DFT results

triclinic Ba3LiNb4O15Ru (P-1, No. 2) by DFT (r2SCAN) => calculated E_gap with SO coupling 0.88 eV
monoclinic O28Sb5Y11 (Pm, No. 6) by hybrid DFT (HSE06) => calculated E_gap with SO coupling 3.62 eV
monoclinic Hg5O54W18 (Cm, No. 8) by hybrid DFT (HSE06) => calculated E_gap with SO coupling 0.68 eV, volumetric mass density 7.85 g cm⁻³, E_compound − E_competing phases 39 meV atom⁻¹
Na7LiCa8As8 (F-43m) by hybrid DFT (HSE06) => calculated E_gap with SO coupling 2.30 eV, volumetric mass density 2.75 g cm⁻³, E_compound − E_competing phases 25 meV atom⁻¹
NaAg2Cu2Fe5Se10 (I-4) by hybrid DFT (HSE06) => calculated E_gap with SO coupling 1.55 eV
trigonal Br9Cs3Sb2 (P-3m1, No. 164), gap: HSE06, wavelength: 589, thickness: 500 by HSE06 (with r2SCAN's spin-orbit coupling added) => calculated E_gap with SO coupling 2.32 eV, calculated E_g^dir − E_g (with SOC) 0.06 eV [expt.: optical gap = 2.3 eV (powder)]
monoclinic NbTe8V7 (C2/m, No. 12) by hybrid DFT (HSE06) => calculated E_gap with SO coupling 0.76 eV